Simulation summary

We ran GW (G₀W₀@PBE) on tetragonal hafnium zirconate (HfZrO₄) [P4̄m2] ((001) plane strained biaxially by +1.5%) and found that its computed electronic band gap is 5.59 eV.
As measured, unstrained AuIn2 (Fm-3m) has a volume of 22.91 Å³/atom (diffraction). We ran MACE-MPA-0 (machine-learned potential) on fluorite-type AuIn₂ ((001) plane strained biaxially by +1%) and found that its mean atomic volume is 25.2 Å³/atom.
When hexagonal SnZnSe₂ [P6̄m2] is calculated with PW91 (remark: doubtful: it includes the strain energy of another functional's geometry), the heat of formation is -0.35 eV per atom.
We ran PET-OMat-S (machine-learned potential) on monoclinic nickel tungsten oxide (NiWO₄) [P2/c] ((100) plane strained biaxially by -2%) and found that its strain energy is 7.203 meV per atom and its mean in-plane normal stress in the tension-positive convention is -5.197 GPa.